Calculated properties

CSi5 in P3m1 was studied in GFN1-xTB (tight binding), where its mean atomic volume equals 18 Å3/atom.
strontium calcium fluoride (SrCa₂F₆) in No. 162 (+1.6% biaxial strain parallel to (0001)) was studied in HSE06 hybrid DFT, where its mean atomic volume equals 17 Å3/atom.
Within r2SCAN meta-GGA, the Nb-V-Ni compound NbVNi₄ in No. 65 is found to have a mean atomic volume of 12 Å3/atom.
Within r2SCAN meta-GGA, hafnium tungsten silicide (HfWSi) in No. 62 is found to have a mean atomic volume of 16 Å3/atom.
Within r2SCAN meta-GGA, CuNO₃ (copper(I) nitrate) in No. 167 is found to have a mean atomic volume of 10 Å3/atom.
NiB (nickel monoboride) in No. 141 was studied in GGA-PBEsol, where its mean atomic volume equals 8 Å3/atom. In experiments on NiB (Cmcm), the volume is 8.02 Å³/atom (diffraction).
Hf2AsTe2 in C2/m was studied in BEEF-vdW, where its mean atomic volume equals 27 Å3/atom.
praseodymium aluminum nickel oxide (Pr₂AlNiO₆) in No. 148 was studied in GGA-PBEsol, where its mean atomic volume equals 11 Å3/atom.
Within GGA-PBEsol, titanium vanadium germanide (TiVGe) in No. 189 is found to have a mean atomic volume of 15 Å3/atom.
cesium sodium lithium selenide (Cs₄Na₃LiSe₄) in No. 121 was studied in DFT-LDA, where its mean atomic volume equals 30 Å3/atom.
Within HISS+SOC, the Sc-Zr-Ni compound ScZrNi₂ in No. 123 is found to have a mean atomic volume of 16 Å3/atom.
MgTiAuZn in F-43m was studied in MS-PBEl, where its mean atomic volume equals 17 Å3/atom.
the Li-Mg-La-Pd compound LiMgLaPd₂ in No. 119 was studied in PET-OMAD-S (machine-learned potential), where its mean atomic volume equals 20 Å3/atom.
magnesium bismuth oxide (MgBi₂O₆) in No. 136 (+1% strain applied along the [001] axis) was studied in optB88-vdW, where its mean atomic volume equals 13 Å3/atom.
Within TM, AlB2-type zirconium diboride is found to have a mean atomic volume of 10 Å3/atom. Experimentally, it has a volume of 10.18 Å³/atom (diffraction).
Within GGA-PBEsol, niobium gallium nitride (NbGaN₂) in No. 156 is found to have a mean atomic volume of 12 Å3/atom.